Computed values

revPBE+D3 run on antiferroelectric orthorhombic sodium metaniobate (Pbcm) finished: atomic volume = 12 Å³ per atom; vs experiment: volume 11.88 Å³/atom (diffraction)